Formula & Space group & Case & Method & Result & measured \\
\hline
ScAg2In & Fm-3m & - & r2SCAN & V/N 19.1 A^3/atom & volume = 18.97 Å³/atom (diffraction) \\
cadmium germanium nitride & I-42d & temperature: 300 & r2SCAN & lattice contribution to the c-axis thermal conductivity at 300 K from Boltzmann transport theory at the r2SCAN level 25.19 W/mK & - \\
LiNb3 & P4/mmm & - & PBEsol & shear modulus 19 GPa; E 51 GPa & - \\
Sc₂TaB₆ & P6/mmm & - & r2SCAN & density 6.44 g/cc; decomposition energy ΔE_d (compound minus competing phases) 30 meV atom⁻¹; cohesive energy E_c 6.83 eV per atom; DOS at the Fermi level 0.17 per eV per atom & - \\